{"compound": "sanguite (potassium trichlorocuprate(II))", "method": "r2SCAN+U", "magnetic moment per atom [Bohr magnetons per atom]": 0.00}
{"compound": "lanthanum chromium triantimonide", "space_group": "Pbcm, No. 57", "method": "r2SCAN+rVV10", "magnetic moment per atom [Bohr magnetons per atom]": 0.00, "experiment": "net moment = 0.322 μB/atom (roughly, in 5 T along the easy axis, at 2 K, by SQUID magnetometry, on a single crystal)"}
{"compound": "CuFeV₄O₁₂", "space_group": "C2, No. 5", "method": "r2SCAN+U", "magnetic moment per atom [Bohr magnetons per atom]": 0.00}
{"compound": "Ce₂UN₃", "space_group": "Immm, No. 71", "method": "DFT (r2SCAN)", "magnetic moment per atom [Bohr magnetons per atom]": 0.00}
{"compound": "Fr₂AuCl₄", "space_group": "P4/mmm, No. 123", "method": "r2SCAN+rVV10", "magnetic moment per atom [Bohr magnetons per atom]": 0.00}
{"compound": "BaMnFeF₇", "space_group": "P2₁/c, No. 14", "method": "r2SCAN+U", "magnetic moment per atom [Bohr magnetons per atom]": 0.00}
{"compound": "CoRh₃Ga₄", "space_group": "P4/mmm, No. 123", "method": "DFT (r2SCAN)", "magnetic moment per atom [Bohr magnetons per atom]": 0.13}
{"compound": "CsMgNiCl₆", "space_group": "C2, No. 5", "method": "r2SCAN+U+rVV10", "magnetic moment per atom [Bohr magnetons per atom]": 0.00}
{"compound": "Li₃Cu₄CrO₈", "space_group": "C2/m, No. 12", "method": "r2SCAN+U", "magnetic moment per atom [Bohr magnetons per atom]": 0.00}
{"compound": "FrPu₂Cl₇", "space_group": "Cmmm, No. 65", "method": "r2SCAN+rVV10", "magnetic moment per atom [Bohr magnetons per atom]": 0.00}
{"compound": "Gd₂YMg₃Rh₂Pd", "space_group": "Amm2, No. 38", "method": "DFT (r2SCAN)", "magnetic moment per atom [Bohr magnetons per atom]": 0.00}
{"compound": "TiNi15Zn4", "space_group": "P4/mmm", "method": "DFT (r2SCAN)", "magnetic moment per atom [Bohr magnetons per atom]": 0.29}
{"compound": "K3Cu2F7", "space_group": "I4/mmm", "method": "DFT (r2SCAN)", "magnetic moment per atom [Bohr magnetons per atom]": 0.00}
{"compound": "UTa3O10", "space_group": "Fddd", "method": "r2SCAN+U", "magnetic moment per atom [Bohr magnetons per atom]": 0.07}
{"compound": "K3Cu2PuCl9", "space_group": "C2/m", "method": "r2SCAN+U+rVV10", "magnetic moment per atom [Bohr magnetons per atom]": 0.27}
{"compound": "Rb₂YMg₃F₁₂", "space_group": "R-3m, No. 166", "method": "DFT (r2SCAN)", "magnetic moment per atom [Bohr magnetons per atom]": 0.06}
{"compound": "C₆H₆AgClO₄", "space_group": "Cmcm, No. 63", "method": "r2SCAN+rVV10", "magnetic moment per atom [Bohr magnetons per atom]": 0.00}
{"compound": "Ba₅Hg", "space_group": "C2/m, No. 12", "method": "DFT (r2SCAN)", "magnetic moment per atom [Bohr magnetons per atom]": 0.00}
{"compound": "ZrTiZn₁₇", "space_group": "R3m, No. 160", "method": "DFT (r2SCAN)", "magnetic moment per atom [Bohr magnetons per atom]": 0.00}
{"compound": "Ti₂CrIr", "space_group": "Fm-3m, No. 225", "method": "DFT (r2SCAN)", "magnetic moment per atom [Bohr magnetons per atom]": 0.21}
{"compound": "Li₆CuCl₈", "space_group": "I4/mmm, No. 139", "method": "DFT (r2SCAN)", "magnetic moment per atom [Bohr magnetons per atom]": 0.00}
{"compound": "Ca₂YRuO₆", "space_group": "P2₁/c, No. 14", "method": "DFT (r2SCAN)", "magnetic moment per atom [Bohr magnetons per atom]": 0.00}
{"compound": "V5Ru2Rh", "space_group": "I4/mmm", "method": "DFT (r2SCAN)", "magnetic moment per atom [Bohr magnetons per atom]": 0.24}
{"compound": "K₂CuNiF₆", "space_group": "P4/mmm, No. 123", "method": "r2SCAN+U", "magnetic moment per atom [Bohr magnetons per atom]": 0.10}